{"compound": "AlFe", "space_group": "Pm-3m", "method": "MS2", "remark": "in its own antiferromagnetic order", "magnetic moment [μB/atom]": 0.00}
{"compound": "Mn2Ta Laves phase", "experimental value": "a = 4.86, c = 7.94 Å (MgZn2 type (C14))", "method": "OFR2", "lattice constant a [Å]": 4.774, "lattice constant c [Å]": 7.873}
{"compound": "hexagonal close-packed Os", "experimental value": "shear modulus 275.2 GPa (single crystal, Hill average of measured single-crystal constants), Young's modulus 620 GPa (hexagonal, 298 K), Poisson's ratio 0.25 (hcp), C11 749.5 GPa (single crystal, 300 K), C12 229.9 GPa (single crystal, 300 K), C13 217.8 GPa (single crystal, 300 K)", "method": "revPBE+D3", "isotropic shear modulus [GPa]": 288, "isotropic Young's modulus [GPa]": 706, "isotropic Poisson's ratio": 0.226, "elastic constant C11 [GPa]": 800, "elastic constant C12 [GPa]": 237, "elastic constant C13 [GPa]": 226}
{"compound": "NdAlO3", "space_group": "R-3c", "method": "PBE0", "remark": "of the electrons alone, at long wavelengths", "refractive index": 2.01, "birefringence": 0.0268}